First-principles data

NiCu3 (space group Pm-3m) by DFT (PBEsol) => cell volume per atom 11.0 Å³/atom
MnFe3Pt2Pd2 (space group Pmmm) by DFT (PBE) => DOS within ~0.2 eV of E_F 1.077 states/eV per atom, degree of spin polarisation around E_F -41.72 %, largest atomic spin magnetic moment 3.194 μ_B
monoclinic Ga1 In2 Se3 (space group C2/m), (001) in-plane biaxial strain of -4.5%, no out-of-plane cell relaxation by HSE06@PBE => calculated energy band gap 1.56 eV
fluorite-type LuH2 (space group Fm-3m) by r²SCAN+D3(BJ) => cell volume per atom 10.3 Å³/atom; vs measured: volume = 10.62 Å³/atom (diffraction)
α-Ta2C, -1.5% (0001) biaxial strain by DFT (PBEsol) => lowest q = 0 optical phonon frequency ν_opt (minus sign if imaginary) 131.7 cm-1
monoclinic AlNbO4 (space group C2/m), -1.2% uniaxial strain along [100] by DFT (PBEsol) => cell volume per atom 11.7 Å³/atom
Mo1 S2 Se1 Te1 W1, atomically thin sheet, uniaxial strain ε_xx = +0.8%, x ∥ shortest lattice vector by DFT (PBEsol) => lateral strain ε_lat (in-plane) -0.154 %
NaLaPb2O6 (space group P4/mmm) by DFT (r2SCAN) => E_f -1.70 eV/atom
In3AlO6 (space group R3) by DFT (PBEsol) => cell volume per atom 11.5 Å³/atom
orthorhombic O5 Ta1 V1 (space group Pmn2_1), -0.8% (010) biaxial strain by DFT (PBE) => lowest q = 0 optical phonon frequency ν_opt (minus sign if imaginary) 33.75 cm-1
AuCu3-type LaBi3 by PET-MAD-S 1.6 (machine-learned potential) => cell volume per atom 31.0 Å³/atom
In2O3 (space group C2/m) by DFT (PBEsol) => cell volume per atom 13.2 Å³/atom; vs measured: In2O3 (R-3c): volume = 12.61 Å³/atom (diffraction)
cubic Sb1 Ti1 (space group Fm-3m) by PET-OMAD-S (machine-learned potential) => cell volume per atom 21.0 Å³/atom; vs measured: Sb1 Ti1 (P63/mmc): volume = 22.91 Å³/atom (diffraction)
Ge5Si9 (space group R3m) by DFT (PBE) => a-axis lattice constant 3.932 Å, lattice parameter c 67.40 Å, mass per unit volume 3.401 g cm⁻³, average nearest-neighbor distance ⟨d_NN⟩ 2.395 Å, shortest Si–X distance (X in the first shell) 2.365 Å, longest Si–neighbour distance in the first coordination sphere 2.428 Å
rock salt CaSe (space group Fm-3m), at a pressure of 0.5 GPa by r²SCAN+D4 => calculated energy band gap 2.47 eV; vs measured: CaSe (Fm-3m) at ambient pressure: band gap = 3.85 eV
MgMnB3O7 (space group Cmme) by PBE+U => a-axis lattice constant 7.924 Å, b 11.76 Å, lattice parameter c 4.547 Å